Computed values

1. H2InFeO4 (Pm): GGA-PBEsol net spin moment 0.00 Bohr magnetons per atom
2. LiPdSi₂ (Cmcm, orthorhombic): WC calculated band gap Eg 0.00 eV
3. BeO₂Zn (P3m1, trigonal): PBE+D3(BJ) E_form -1.92 eV atom⁻¹
4. Ti5NiBSi2 (Amm2), +2% biaxial strain in the (001) plane: rSCAN D(E) averaged from about 0.2 eV below to about 0.2 eV above EF 0.859 states/eV per atom, ΔE vs. the undeformed cell 8.672 meV/atom, mean in-plane stress (negative in compression) 5.595 GPa
5. Pb2Sn2S3Se (R3m): PET-MAD-S 1.6 (machine-learned potential) (remark: without LO-TO splitting) highest Γ-point phonon frequency 241 1/cm
6. lead zirconate (Pm3̄m, cubic), on the lattice of PbTiO3: PBE+U average electron effective mass 0.25 m0
7. SrPb3 (Pm-3m), +2% biaxial strain in the (111) plane: SCAN (remark: doubtful) mean Fermi velocity ⟨vF⟩ 5.374 10⁵ m/s
8. AlGaIn₂S₆ (R3, rhombohedral): MACE-MPA-0 (machine-learned potential) (remark: without LO-TO splitting) highest Γ-point phonon frequency 328 1/cm
9. AgSbSeTe (P3m1), -1% biaxial strain in the (0001) plane: GGA-PBE lowest optical phonon frequency at Γ (imaginary shown as negative) 45.34 1/cm
10. Y2Ni2BiSb (R3m), -1.5% biaxial strain in the (0001) plane: PET-OMat-S (machine-learned potential) cell volume per atom 21.6 Å³/atom
11. CNNbTa (P4/mmm, tetragonal): PET-OMat-S (machine-learned potential) E_form -0.77 eV atom⁻¹
12. ilmenite-type sodium bismuthate: r²SCAN cell volume per atom 14.3 Å³/atom [experiment: volume 14.30 Å³/atom (diffraction)]
13. GeO₈Zr₃ (I4̄2m, tetragonal): GGA-PBE reciprocal of the direction-averaged inverse hole effective mass 2.012 m0
14. magnesium oxide (P6₃mc, hexagonal): GGA-PBE cell volume per atom 12.2 Å³/atom [experiment: MgO (Fm-3m): volume 9.33 Å³/atom (diffraction)]
15. MoS₃SeW (P3m1, trigonal), +2.4% biaxial strain in the (0001) plane: PBE+D3(BJ) cell volume per atom 18.6 Å³/atom
16. BPd (Pnma, orthorhombic): GGA-PBEsol D(E) averaged from about 0.2 eV below to about 0.2 eV above EF 0.388 states/eV per atom